Computed values

We ran HSEsol on tetragonal Yb₂PdPtSb₂ (P4̄m2) and found that its volume is 23.4 Å³ per atom.
We ran PET-MAD-S 1.6+D3(BJ) (machine-learned potential) on trigonal Mg₂Hg₄SSe₅ (P3m1) and found that its volume is 27.6 Å³ per atom.
When rhombohedral ZrRh₄Ga₃ (R3̄m) (+1% equibiaxial strain in (0001)) is calculated with PBEsol, the volume is 14.5 Å³ per atom.
We ran PBEsol on rhombohedral Li₂CaPbCl₆ (R3) (uniaxially strained by +1.5% along [0001]) and found that its volume is 23.5 Å³ per atom.
We ran SevenNet-l3i5 (machine-learned potential) on tetragonal ZrTiPd₂Si₂ (P4̄m2) and found that its volume is 18.0 Å³ per atom.
When trigonal HfWNbC₃ (P3m1) is calculated with MS2, the volume is 11.1 Å³ per atom.
When PdSiTe (Pca21) is calculated with SevenNet-l3i5 (machine-learned potential), the volume is 20.6 Å³ per atom.
We ran PBEsol on orthorhombic Sc₃S (Cmcm) (uniaxially strained by -3% along [010]) and found that its volume is 19.0 Å³ per atom.
We ran r2SCAN on monoclinic LuTaSe₄ (P2/c) and found that its volume is 24.5 Å³ per atom.
As measured, C4H11NO2 (P21/c) at ambient pressure has a volume of 7.95 Å³/atom (200 K, diffraction). When monoclinic C₄H₁₁NO₂ (P2₁/c) (at 1.5 GPa) is calculated with HSE06+D3(BJ), the volume is 6.9 Å³ per atom.
When cubic TiAg₂Al (Fm3̄m) is calculated with AM05, the volume is 16.2 Å³ per atom.
When tetragonal Al₂GaP₂As (I4mm) is calculated with r2SCAN, the volume is 17.0 Å³ per atom.
Experimentally, C2H6Br2SSe (P21/c) has a volume of 14.88 Å³/atom (100 K, diffraction). When monoclinic C₂H₆Br₂SSe (P2₁/c) is calculated with r2SCAN+D3(BJ)-ATM, the volume is 15.1 Å³ per atom.
We ran r2SCAN on NbRuNiSi3 (R3m) and found that its volume is 15.1 Å³ per atom.
When InAl5P2As4 (P3m1) (-1% biaxial strain in the (0001) plane) is calculated with GFN1-xTB (tight binding), the volume is 22.1 Å³ per atom.
When hexagonal CrMnGe (P6₃/mmc) is calculated with r2SCAN (remark: doubtful), the volume is 13.4 Å³ per atom.
We ran rigid-ion Morse (force field) on BaSrSnO4 (Cmcm) and found that its volume is 15.7 Å³ per atom.
We ran PET-OMat-S (machine-learned potential) on tetragonal Sc₅Co₄Sn (P4/mmm) and found that its volume is 16.8 Å³ per atom.
We ran LDA on Zr2VNi3 (R-3m) and found that its volume is 13.8 Å³ per atom.
When U2NBiSe2 (P-4m2) is calculated with rVV10, the volume is 23.2 Å³ per atom.
When cubic Cr₃As (Pm3̄n) is calculated with SOGGA, the volume is 11.5 Å³ per atom.
We ran PBEsol on Ca2Hf2ZrO8 (C2/m) and found that its volume is 13.9 Å³ per atom.
When orthorhombic MgPb₂Hg₂Te₅ (Imm2) is calculated with PET-OMat-S (machine-learned potential), the volume is 41.0 Å³ per atom.
We ran r2SCAN on tetragonal LaY₂Co₂B₂O₃ (I4/mmm) (-0.5% equibiaxial strain in (001)) and found that its volume is 12.5 Å³ per atom.